Within DFT-LDA, Nb3RuMo4 in P4/mmm is found to have a cell volume per atom of 15.6 A^3/atom. tetragonal Al1 Ga2 N1 P2 in I-4m2 was studied in DFT (PBEsol), where its cell volume per atom equals 17.0 A^3/atom. trigonal Al2 N1 P1 in P3m1 (pressure: 5 GPa) was studied in r2SCAN+D3(BJ), where its cell volume per atom equals 14.3 A^3/atom. Within r2SCAN meta-GGA, orthorhombic ordered Ge0.7Si0.3 in Imm2 is found to have a cell volume per atom of 21.9 A^3/atom. orthorhombic Au5 Co1 in Cmmm was studied in r2SCAN+rVV10 (remark: not the ground state), where its cell volume per atom equals 16.5 A^3/atom. Within DFT (PBEsol), TaPtAl in F-43m (-2.4% uniaxial strain along [110]) is found to have a cell volume per atom of 17.9 A^3/atom. Within MACE-MPA-0 (machine-learned potential), triclinic Hf2 Nb1 S12 V5 in P1 is found to have a cell volume per atom of 19.7 A^3/atom. tetragonal ordered In0.5Al0.5P in P-4m2 ((100) in-plane biaxial strain of +1.5%) was studied in GFN1-xTB (tight binding), where its cell volume per atom equals 24.3 A^3/atom. Within DFT-LDA, tetragonal Cl1 K1 O4 in I-42m is found to have a cell volume per atom of 15.3 A^3/atom. In the lab, Cl1 K1 O4 (Pnma) shows a volume of 14.80 Å³/atom (120 K, diffraction). Within PET-OMAD-S (machine-learned potential), trigonal Al2 Ba3 Mo1 O9 in P-3m1 is found to have a cell volume per atom of 12.2 A^3/atom. Within PET-OMAD-S+D3(BJ) (machine-learned potential), tetragonal Au2 Ba1 O4 in I41/a (+2.4% [001] uniaxial strain) is found to have a cell volume per atom of 14.7 A^3/atom. In the lab, unstrained Au2 Ba1 O4 (I41/a) shows a volume of 15.14 Å³/atom (diffraction). Within HSE06 hybrid DFT, monoclinic Br1 Cl1 H2 K4 in P2/m ((001) in-plane biaxial strain of +3%) is found to have a cell volume per atom of 30.1 A^3/atom.